orthorhombic FeMnNiPd in No. 47; DFT (PBEsol); magnetization M 1.8 μB per atom
rhombohedral AgAuCl6Re in No. 146; DFT-LDA; magnetization M 0.3 μB per atom
tetragonal CoIn2Ni in No. 123, -2.4% biaxial strain in the (001) plane; DFT-LDA; magnetization M 0.1 μB per atom
orthorhombic B4Fe2Mo in No. 71; LDA (VWN); magnetization M 0.2 μB per atom
orthorhombic Ni3Pd5 in No. 35; WC; magnetization M 0.5 μB per atom
CdCl2-type cobalt chloride; rev-vdW-DF2; magnetization M 1.0 μB per atom
tetragonal Al2CoMn in No. 123, +2.4% biaxial strain in the (110) plane, other dimensions held; optB88-vdW; magnetization M 0.4 μB per atom
orthorhombic BaFe4Se6Sr in No. 38, spins alternating (100) planes; DFT (PBE); magnetization M 0.0 μB per atom
hexagonal CoCsF9Zn3 in No. 188; r2SCAN meta-GGA; magnetization M 0.2 μB per atom
W4VN5 in I4/m, at 4.5 GPa; BLYP (remark: doubtful); magnetization M 0.2 μB per atom
rhombohedral Fe2O6PbTi in No. 146; DFT (PBE); magnetization M 0.0 μB per atom
cubic CrF6Rb2 in No. 225, +3% biaxial strain in the (001) plane; DFT (PBEsol); magnetization M 0.2 μB per atom
HfVSe4, sheet; DFT-LDA; magnetization M 0.2 μB per atom
O4TiV, sheet, -1.5% uniaxial strain in its plane, at right angles to a shortest lattice vector; WC; magnetization M 0.2 μB per atom
cubic CrCs2F6Na in No. 225; DFT-LDA; magnetization M 0.3 μB per atom
trigonal CuGaO2 (copper gallium oxide) in No. 156; PBE+U+D3(BJ); magnetization M 0.0 μB per atom
cubic Co4NbTi in No. 216, +3.6% biaxial strain in the (111) plane, other dimensions held; DFT (PBEsol); magnetization M 0.3 μB per atom
hexagonal CrS4V in No. 187, -1.5% biaxial strain in the (0001) plane; DFT-LDA; magnetization M 0.0 μB per atom
tetragonal Ca2CrO6Ti in No. 123, at 12 GPa; DFT (PBEsol); magnetization M 0.2 μB per atom
cubic Fe4N (tetrairon nitride) in No. 215; revTPSS; magnetization M 1.8 μB per atom; vs expt.: Fe4N (Pm-3m): saturation moment per atom 1.8 μB (approximate, magnetometer)
rhombohedral Fe3Y in No. 166; vdW-DF-cx; magnetization M 1.2 μB per atom; vs expt.: saturation moment per atom 1.31 μB
KNiP3O9 in R3; DFT (PBE); magnetization M 0.1 μB per atom
TaNbMo2Co12 in P-6m2; DFT (PBE); magnetization M 0.3 μB per atom
L11 CoPt in R-3m, -1.5% uniaxial strain along [0001]; DFT (PBEsol); magnetization M 1.0 μB per atom; vs expt.: unstrained CoPt (tetragonal, P4/mmm): saturation moment per atom 1.18 μB (low temperature)
tetragonal Al2CoRh in No. 123; DFT (PBE); magnetization M 0.1 μB per atom
hexagonal CaHfNi10 in No. 191; vdW-DF2; magnetization M 0.1 μB per atom
trigonal S5SeSn2V in No. 156, -0.8% uniaxial strain along [1-100]; rev-vdW-DF2; magnetization M 0.1 μB per atom
cubic Mn3GaN (manganese gallium nitride) in No. 221; revPBE; magnetization M 0.7 μB per atom
Os4AlGaO8 in F-43m; DFT (PBEsol); magnetization M 0.2 μB per atom
monoclinic Ca2FeO6Ta in No. 11; r2SCAN meta-GGA; magnetization M 0.0 μB per atom
Cu2NiWO6 in R3; r2SCAN meta-GGA (remark: doubtful: the run may have ended in a false, metastable or unconverged electronic or spin state); magnetization M 0.0 μB per atom
monoclinic Co4MnP4W3 in No. 6, +1.6% biaxial strain in the (010) plane; RPBE; magnetization M 0.3 μB per atom